According to TPSS, HfSiGeO6 (P2, no. 3) has an effective mass of electrons of 0.65 m_e.
According to PBE, SnTiCa2O6 (P4/mmm, no. 123) has a lattice constant a of 3.983 angstrom, a length of lattice vector c of 7.928 angstrom, a mass density of 4.525 g/cm^3 and a mean nearest-neighbour distance of 2.114 angstrom.
At the PBE level, Ta2LaNaO6 (P4/mmm, no. 123) (-2% (110) biaxial strain) shows an electronic DOS in a window of about ±0.2 eV centered on the Fermi energy of 0.241 states/eV per atom.
Measurements on FeCo2Si (Fm-3m) find an ordered moment of 2.6 μB (L2_1 full Heusler, for Fe, 300 K, XMCD at L2). At the r2SCAN level, Heusler FeCo2Si shows a mean Fermi speed of 8.560 10⁵ m/s and a largest on-site spin moment of 3.097 μB.